| formula | space group | case | method | remark | highest-frequency Γ mode without LO–TO splitting [cm⁻¹] | observed |
|---|---|---|---|---|---|---|
| In5NP3As | Imm2 | - | GFN1-xTB (tight binding) | without LO-TO splitting | 386 | - |
| NbRuCo$_{2}$ | No. 123 | lattice parameters set to VRuCo$_{2}$ values | HSE06 | doubtful; without LO-TO splitting | 379 | - |
| Y$_{4}$Ru$_{3}$Pd | No. 123 | - | PET-OMat-S (machine-learned potential) | without LO-TO splitting | 213 | - |
| chalcopyrite CuInSe2 | I-42d | -0.8% uniaxial strain along [110] | PBEsol | without LO-TO splitting | 212 | unstrained CuInSe2 (I-42d): highest zone-centre phonon 212 cm⁻¹ (unpolarised far-infrared reflectivity) |
| Al$_{3}$B$_{3}$P$_{4}$As$_{2}$ | No. 156 | - | PBEsol | without LO-TO splitting | 743 | - |
| Pb$_{3}$CdTe$_{4}$ | No. 12 | - | HSE06 | without LO-TO splitting | 111 | - |
| Lu$_{2}$C$_{3}$N$_{6}$ | No. 155 | (10$\bar{1}$0) in-plane biaxial strain of +2.25% | r2SCAN | without LO-TO splitting | 2065 | unstrained Lu2C3N6 (R-3c): highest zone-centre phonon 2080 cm⁻¹ (infrared) |
| MnAlGe | I4mm | - | r2SCAN | without LO-TO splitting | 410 | - |
| La$_{2}$CuAgGe$_{2}$ | No. 187 | - | MACE-MPA-0 (machine-learned potential) | without LO-TO splitting | 192 | - |
| PdAuZn$_{10}$ | No. 12 | - | r2SCAN | without LO-TO splitting | 207 | - |
| Hf$_{4}$RuCo | No. 97 | - | HSE06 | without LO-TO splitting | 250 | - |
| YLu$_{2}$ScO$_{6}$ | No. 1 | - | PBEsol | without LO-TO splitting | 642 | - |
| Be$_{2}$Mg$_{2}$SeTe$_{3}$ | No. 160 | - | PET-OMat-S (machine-learned potential) | without LO-TO splitting | 509 | - |
| magnesium tantalate | No. 38 | - | MACE-MPA-0 (machine-learned potential) | without LO-TO splitting | 908 | - |
| Cu$_{2}$ZnI$_{4}$ | No. 111 | - | AM05 | without LO-TO splitting | 172 | - |
| CsRbCaBrI3 | Imm2 | - | PET-MAD-S 1.6 (machine-learned potential) | without LO-TO splitting | 217 | - |
| Hf$_{2}$NbN$_{3}$ | No. 71 | - | r2SCAN | without LO-TO splitting | 545 | - |
| HgZn$_{7}$S$_{4}$Se$_{4}$ | No. 156 | - | PBEsol | without LO-TO splitting | 330 | - |
| ordered GaP$_{0.8}$Sb$_{0.2}$ | No. 44 | (100) in-plane biaxial strain of -0.5% | r2SCAN | without LO-TO splitting | 385 | - |
| Na$_{2}$CdSiS$_{3}$Te | No. 8 | - | r2SCAN | without LO-TO splitting | 538 | - |
| Ni$_{3}$Ge | No. 194 | uniaxial strain ε = +2.4% along [1$\bar{1}$00] | PET-OMat-S (machine-learned potential) | without LO-TO splitting | 293 | - |
| Ag$_{2}$Tl$_{2}$S$_{3}$Se | No. 5 | - | PBEsol | without LO-TO splitting | 267 | - |
| NbNi$_{2}$Mg | No. 123 | - | PBEsol | without LO-TO splitting | 280 | - |
| Mn3N | P-6m2 | - | HSE06 | without LO-TO splitting | 652 | - |
| Ag$_{2}$Au | No. 139 | (001) in-plane biaxial strain of +3% | r2SCAN | without LO-TO splitting | 151 | - |
| Ba$_{4}$N$_{2}$HBr | No. 166 | (0001) in-plane biaxial strain of -0.75% | r2SCAN | without LO-TO splitting | 735 | - |
| Sc$_{2}$RuPt | No. 123 | - | r2SCAN | without LO-TO splitting | 334 | - |
| dinickel phosphide | No. 225 | - | HSE06 | without LO-TO splitting | 361 | - |
| Co$_{3}$Si | No. 194 | uniaxial strain ε = +1.2% along [0001] | PBEsol | without LO-TO splitting | 359 | - |
| Fe$_{5}$S$_{4}$ | No. 87 | - | r2SCAN | without LO-TO splitting | 320 | - |
| Zr$_{4}$NiPd | No. 123 | - | EAM (force field) | without LO-TO splitting | 208 | - |
| CdHgZnS$_{3}$ | No. 25 | - | r2SCAN | without LO-TO splitting | 315 | - |